Within r2SCAN, HgZnTe2 [P-4m2] is found to have a computed min. direct gap of 0.47 eV.
Within HSE06, LiGeSbTe3 [Cm] is found to have a computed band gap E_g of 0.20 eV.
orthorhombic MgSiN2 [Pna21] was studied in r2SCAN, where its bulk elastic modulus equals 186 GPa. In experiments on MgSiN2 (Pna21), the bulk modulus is 184 GPa (powder).
LaRh3 [Pm-3m] was studied in r2SCAN, where its bulk elastic modulus equals 150 GPa.
NiMnV4O12 [P-1] was studied in r2SCAN+U, where its ΔE_f equals -2.21 eV atom⁻¹.
Within HSE06, La3YTi4O14 [R-3m] is found to have a computed min. direct gap of 4.48 eV.
Within r2SCAN, La2ZnBi4 [P-4m2] is found to have a calculated density of 9.03 g/cm3, an energy above the lowest-energy combination of other phases of -6 meV per atom, a cohesive energy per atom of 3.40 eV atom⁻¹ and an electronic DOS g(E_F) of 0.31 per eV per atom.
La3Ni3Si7 [Amm2] was studied in r2SCAN, where its bulk elastic modulus equals 115 GPa.
Cu3AsTe4 [I-42m] was studied in r2SCAN, where its atomic volume equals 26.5 Å³ per atom.
Within r2SCAN, ScSnO2 [R-3m] is found to have an elongation of the Wulff shape of 1, a particle flatness (Wulff model) of 1.3, a largest {hkl} Wulff area fraction of 38 %, a weighted surface energy of the Wulff shape of 0.759 J/m^2, a nanoparticle formation energy (size 5 nm) of -2.543 eV atom⁻¹ and a sphericity of the Wulff shape of 0.90.
Within r2SCAN, Zr4CO [Pnc2] is found to have a bulk elastic modulus of 161 GPa.
La2AuSb4 [P-4m2] was studied in r2SCAN+rVV10, where its net spin moment equals 0.00 μB/atom.